We ran rVV10 on a sheet of Ni3GaTe2 (two layers, parallel, Te over Te) and found that its theoretical band gap E<sub>g</sub> is 0.00 eV.
We ran HISS on L21 GaFeCo<sub>2</sub> and found that its net magnetic moment μ is 1.49 μ_B/atom. As measured, it has a saturation moment per atom of 1.292 μB.
When magnesium zinc tin antimonide (MgZnSn<sub>2</sub>Sb<sub>4</sub>) (space group P222<sub>1</sub>) ((2+2) SL) is calculated with DFT (r2SCAN), the theoretical band gap E<sub>g</sub> is 0.39 eV.
When Co<sub>4</sub>DyLaB<sub>2</sub>C<sub>2</sub> (space group Amm2) ((1+1) SL) is calculated with DFT (r2SCAN) (remark: not the ground state), the formation enthalpy is -0.34 eV/atom.
We ran DFT-PBEsol on scandium indium aluminum antimonide (ScInAl<sub>2</sub>Sb<sub>4</sub>) (space group P3m1) ((1+1) SL) and found that its theoretical band gap E<sub>g</sub> is 0.00 eV.
When intermetallic VPd<sub>2</sub>Pt<sub>2</sub> (space group P4/n) ((2+2) SL) is calculated with PET-OMat-S (machine-learned potential), the incompressibility is 199 GPa.
We ran DFT (r2SCAN) on CdAgNaSeS (space group P3m1) ((1+1) SL) and found that its ρ is 5.155 g cm⁻³, its average nearest-neighbor distance is 2.708 Å, its a-axis lattice constant is 4.303 Å, its cell parameter along the c axis is 7.117 Å, its mean Se–neighbor distance (7 nearest neighbors) is 2.781 Å and its mean S–neighbor distance (7 nearest neighbors) is 2.870 Å.
When TiGeO4 (space group P21) (2 + 2 superlattice) is calculated with hybrid DFT (HSE06) (remark: doubtful), the electron band mass is 1.93 m₀.
When ZnMnSr<sub>2</sub>O<sub>2</sub>Se<sub>2</sub> (space group P3m1) is calculated with LDA+U, the maximum atom-resolved spin moment is 4.668 Bohr magnetons.
When RhSbS (space group P2<sub>1</sub>3) is calculated with DFT-PBEsol, the formation enthalpy is -0.65 eV/atom.
When Co<sub>3</sub>PtZr<sub>2</sub>Si<sub>2</sub>Ge<sub>2</sub> (space group Pm) ((2+2) SL) is calculated with DFT-PBEsol, the formation enthalpy is -0.75 eV/atom.
We ran hybrid DFT (HSE06) on intermetallic PdAu (space group Pm-3m) ((1+1) SL) (remark: doubtful: the average over energy may be far from the value at the Fermi level itself, and can even change the other way) and found that its DOS within ~0.4 eV of E<sub>F</sub> is 0.496 states/eV per atom.
We ran SevenNet-0 (machine-learned potential) on Pb<sub>2</sub>SeS (space group R-3m) ((2+2) SL) and found that its G<sub>H</sub> is 20.81 GPa, its Hill-averaged Young's modulus is 54.14 GPa, its Poisson's ratio (Voigt–Reuss–Hill average) is 0.301, its aggregate compressional wave velocity V<sub>P</sub> is 3.094 km s⁻¹, its S-wave velocity of the polycrystalline material is 1.651 km s⁻¹ and its Debye characteristic temperature from elastic data is 179.6 K.
We ran vdW-DF-cx on Zr3Ta3AlIr (space group R32) (2 + 2 superlattice) and found that its DOS within ~0.4 eV of E<sub>F</sub> is 0.829 states/eV per atom.
We ran SG4 on intermetallic Pd<sub>2</sub>AlCu (space group Pmma) ((4+4) SL) and found that its formation enthalpy is -0.55 eV/atom.
We ran DFT (LDA) on scandium indium selenide (Sc<sub>3</sub>InSe<sub>6</sub>) (space group R3) (remark: doubtful: it includes the strain energy of another functional's geometry) and found that its formation enthalpy is -1.36 eV/atom.